First-principles data

Formula  Symmetry  Case  Theory  Remark  Result  experiment
WTaS<sub>2</sub>Se<sub>2</sub>  Pm, #6  nanosheet, number of layers: 2  PBE+D3(BJ)  -  cleavage energy 0.62 J/m2  -
InMg<sub>5</sub>  P-62m, #189  -  r2SCAN meta-GGA  doubtful  density of states within about 0.2 eV of the Fermi level 0.415 states/eV per atom  -
PtCs<sub>2</sub>H<sub>6</sub>  Fm-3m, #225  -  HSE06@PBE  -  calculated smallest direct gap 4.836 eV  -
BaSr2Ti3O9  P-3m1  -  HSE06 hybrid DFT  -  calculated band gap 3.22 eV  -
AgCoSi<sub>2</sub>  Pmc2<sub>1</sub>, #26  -  DFT (PBEsol)  -  density of states within about 0.4 eV of the Fermi level 0.383 states/eV per atom  -
Ge<sub>3</sub>Si<sub>3</sub>N<sub>8</sub>  P-6, #174  neutral Ge-site vacancy (VGe), 28-atom supercell  DFT (PBEsol)  -  calculated widest gap near the Fermi level 2.463 eV; calculated gap between filled and empty levels 0.000 eV  -
CdBaPF  P4/nmm, #129  (100) surface plane, slab thickness = 10.9 Å  HSE06 hybrid DFT  -  electron affinity 2.40 eV  -
PdAg<sub>3</sub>Co<sub>4</sub>  R-3m, #166  -  EAM (force field)  -  elastic constant C44 48.67 GPa; highest zone-centre vibration of the computed cell 257.8 cm⁻¹; Poisson's ratio (Hill average) 0.352; longitudinal speed of sound in a polycrystal 4.922 km/s; transverse speed of sound in a polycrystal 2.349 km/s; elastic Debye temperature 326.5 K  -
praseodymium sesquioxide  P-3m1, #164  -  DFT (PBEsol)  -  volume 14.5 Å³/atom  Pr2O3 (P321): volume 15.40 Å³/atom (diffraction)
IrRuO<sub>4</sub>  Cmmm, #65  neutral Ru-on-Ir antisite defect (RuIr), biaxial ε<sub>∥</sub> = -1.5% on (100) ≡ {110}_tet, 24 atoms/cell, μ<sub>i</sub> from the pure elements  SevenNet-l3i5 (machine-learned potential)  -  formation energy -0.60 eV  -
NbHfN<sub>2</sub>  P-6m2, #187  (11-20) surface plane, slab thickness = 9.1 Å  DFT (PBE)  -  density of states within about 0.2 eV of the Fermi level 0.501 states/eV per atom  -
Cu<sub>3</sub>Co<sub>2</sub>  Immm, #71  -  EAM (force field)  -  bulk modulus 131 GPa  -
CdZn<sub>3</sub>Te<sub>4</sub>  P-43m, #215  -  B3LYP  doubtful: it includes the strain energy of another functional's geometry  energy of mixing from CdTe and ZnTe in the F-43m structure 9.626 meV/atom  -
Sn<sub>2</sub>AuNi  P-3m1, #164  -  rSCAN  -  density of states within about 0.2 eV of the Fermi level 0.444 states/eV per atom; mean Fermi velocity 7.524 10⁵ m/s  -
Sn<sub>2</sub>Ni<sub>3</sub>Sb<sub>2</sub>  C2/m, #12  -  SevenNet-0 (machine-learned potential)  -  formation energy -0.24 eV/atom  -
Fe<sub>6</sub>HfGe<sub>6</sub>  P6/mmm, #191  -  DFT (PBEsol)  not the ground state  lattice constant a 4.952 Å; lattice constant c 7.924 Å; density 9.368 g/cm³; mean distance to the nearest neighbour 2.471 Å; shortest distance between two atoms 2.435 Å  a = 5.045, c = 8.032 Å (X-ray diffraction)
SnSiGe<sub>4</sub>C<sub>6</sub>  Cm, #8  -  r2SCAN meta-GGA  -  volume 12.3 Å³/atom  -
ZrCo<sub>2</sub>Si<sub>2</sub>  I4/mmm, #139  (100) surface plane, slab thickness = 3.7 Å  DFT (PBEsol)  -  mean distance to the nearest neighbour 2.310 Å; distance between the film's outermost nuclei 2.457 Å; shortest distance between two atoms 2.213 Å  -
WNbCN  Pmm2, #25  -  r2SCAN meta-GGA  -  density of states within about 0.4 eV of the Fermi level 0.106 states/eV per atom  -
GaInS<sub>2</sub>  P3m1, #156  nanosheet, number of layers: 2  HSE06 hybrid DFT  doubtful  ionization energy 6.80 eV  -
h-tungsten(VI) oxide  P6/mmm, #191  -  r2SCAN+rVV10  -  volume 14.9 Å³/atom  volume 14.99 Å³/atom (diffraction)
TaW  -  (100) film, about 11 Å thick, with Nb for the outermost W  r2SCAN meta-GGA  -  density of states within about 0.2 eV of the Fermi level 1.045 states/eV per atom  -
CaZnMn4Se8  F-43m  -  DFT (PBEsol)  not the ground state; doubtful: the cell and its end members may not have kept one structure  energy of mixing from ZnMn2Se4 and CaMn2Se4 in the Fd-3m structure 24.92 meV/atom  -
Ga<sub>3</sub>PO<sub>7</sub>  R3m, #160  neutral Ga-site vacancy (VGa), 33-atom supercell  DFT (PBE)  -  calculated widest gap near the Fermi level 2.795 eV; calculated gap between filled and empty levels 0.052 eV  -